Calculations on the (010) facet of IrPtGeSi [P21/m] (d_slab = 3.6 Å) with revPBE yield a DOS near EF (about ±0.2 eV) of 0.439 states/eV per atom.
With DFT (r2SCAN), we obtain for a substitutional Ge impurity at the Ga site (site 3 of 5) in InGa5P6 [P3m1] (1 out of 15) a ΔE_sub of 1.77 eV.
With AM05, we obtain for a substitutional Ni impurity at the Fe site in BaFe2Al9 [P6/mmm] (1 out of 4) a DOS near EF (about ±0.4 eV) of 0.432 states/eV per atom.
Calculations on zinc-blende Si0.5Ge0.5 with hybrid DFT (HSE06) (remark: doubtful: it includes the strain energy of another functional's geometry) yield a ΔH_mix from the Fd-3m end members Si and Ge of 41.41 meV per atom.
With DFT-PBEsol, we obtain for the (10-11) facet of hcp yttrium (d_slab = 8.2 Å) a calculated E_gap of 0.00 eV. In experiments on bulk Y (α, P63/mmc), the band gap is 0 eV (a metal, no gap).
With rev-vdW-DF2, we obtain for the (110) surface of SnSi2 [Imma] (3.9 Å film, hydrogen-capped) (remark: doubtful: it includes the strain energy of another functional's geometry) an E_surf with the bulk solid and H2 molecules as reference states of 0.256 J/m^2.
With DFT-PBE, we obtain for a neutral B-on-P antisite in a sheet of BP (32-atom cell) a calculated largest gap near EF of 0.645 eV and a calculated gap between the highest occupied and lowest unoccupied levels of 0.141 eV.
Calculations on the (001) facet of Na4ZnCdS4 [I222] (d_slab = 21.8 Å) with HSE06@PBE yield a VBM depth below vacuum of 5.55 eV.
Calculations on the (001) surface of GaAl2 [C2/c] (4.6 Å film) with DFT-PBEsol (remark: doubtful) yield a DOS near EF (about ±0.2 eV) of 0.441 states/eV per atom.
With PBE+D3(BJ), we obtain for a 2D sheet of HfO2 (hafnium(IV) oxide) [P-3m1] (2-layer) an electron affinity (EA) of 3.11 eV. Experiment gives HfO2 (phase not stated) an electron affinity of 2.5 eV.
Calculations on a 2D sheet of GeSb2STe3 [R3m] (2-layer) with DFT (LDA) (remark: doubtful) yield a VBM depth below vacuum of 5.37 eV.
Calculations on the (10-10) facet of wurtzite cadmium monosulfide [P63mc] (d_slab = 10.9 Å) with DFT-PBE yield a specific surface energy of 0.32 J/m^2.
Calculations on the (0001) facet of TiC (titanium(IV) carbide) [P63/mmc] (d_slab = 4.3 Å) with rVV10 yield a calculated minimum direct band gap of 0.998 eV.
With DFT (r2SCAN), we obtain for a neutral vacancy on the Sb sublattice in a sheet of BiSbS3 (20 atoms/cell) (remark: doubtful) an E_vac − EF of 6.12 eV.
Calculations on neutral Ga on the B site in GaBP2 [R3m] (28 atoms/cell) with HSE06@PBE (remark: doubtful) yield a calculated largest gap near EF of 1.325 eV and a calculated gap between the highest occupied and lowest unoccupied levels of 1.325 eV.
Calculations on B1 hafnium(III) nitride with r²SCAN+rVV10 yield a DOS near EF (about ±0.4 eV) of 0.272 states/eV per atom.
With DFT-PBE, we obtain for a substitutional As impurity at the Si site (site 3 of 3) in ordered Ge0.75Si0.25 [P3m1] (1 out of 9) a calculated gap between the highest occupied and lowest unoccupied levels of 0.000 eV.
Calculations on the (110) surface of chalcopyrite ZnGeP2 [I-42d] (5.8 Å film) with DFT-PBE yield a mean NN distance of 2.317 Å, a film thickness measured between the outermost atomic centers of 4.491 Å and a min. internuclear distance of 2.240 Å.
Calculations on the (110) facet of B2 iron rhodium [Pm-3m] (d_slab = 6.4 Å) with DFT-PBEsol yield an E_vac − EF of 4.93 eV.
Calculations on the (110) facet of CrB4 (chromium tetraboride) [Immm] (d_slab = 7.2 Å) with r²SCAN+rVV10 (remark: doubtful) yield an E_vac − EF of 5.34 eV.
Calculations on Cu4Al3 [R-3m] with MACE-MPA-0 (machine-learned potential) yield a volume per atom of 13.8 Å³ per atom.
With SevenNet-l3i5 (machine-learned potential), we obtain for ordered In0.5Al0.5As [P-3m1] a volume per atom of 21.7 Å³ per atom.
With DFT (r2SCAN), we obtain for the (101) surface of KNi2Se2 [I4/mmm] (7.4 Å film) an E_vac − EF of 4.01 eV.
Calculations on neutral Ti on the S site (next to 3 Ti) in TiPtS4 [P-3m1] (24 atoms/cell) with PBE+D3(BJ) yield a mean radial shift ⟨Δr⟩ of the defect's first neighbours (negative if inward) of 0.049 Å and a largest atomic shift in the host crystal of 0.102 Å.
With DFT-PBEsol, we obtain for Na2Li2AgCl3Br2 [Imm2] a CBM effective mass of 0.41 m_e.
With DFT (r2SCAN), we obtain for a neutral vacancy on the Ta sublattice in Al2TaNbO8 [Pnc2] (48 atoms/cell) a mean radial shift ⟨Δr⟩ of the defect's first neighbours (negative if inward) of 0.144 Å and a largest atomic shift in the host crystal of 0.326 Å.
Calculations on In substituting for W in NbWSe2Te2 [P3m1] (1 in 4) with DFT-PBE (remark: doubtful: it includes the strain energy of another functional's geometry) yield a ΔE_sub of 2.39 eV.
With DFT-PBEsol, we obtain for the (010) facet of InGa3P2As2 [Cm] (d_slab = 8.0 Å) a VBM depth below vacuum of 5.14 eV.
With vdW-DF-C09, we obtain for cubic Laves phase YNi2 a ΔHf of -0.45 eV atom⁻¹.
With DFT-PBE, we obtain for the (001) facet of ordered Sn0.25Si0.75 [Pmma] (slab thickness 11.4 Å, H-passivated) (remark: doubtful: it includes the strain energy of another functional's geometry) an E_surf with the bulk solid and H2 molecules as reference states of 0.725 J/m^2.
With HSE06@PBE, we obtain for tetragonal LaOBiS2 a calculated minimum direct band gap of 1.265 eV. In experiments on it, the optical gap is 1.0 eV (from a Tauc plot that assumes a direct transition, at an unstated temperature, by diffuse reflectance, on a powder).
With DFT-PBE, we obtain for the (001) facet of KSbSe2 [P2/c] (d_slab = 18.8 Å) a VBM depth below vacuum of 4.90 eV.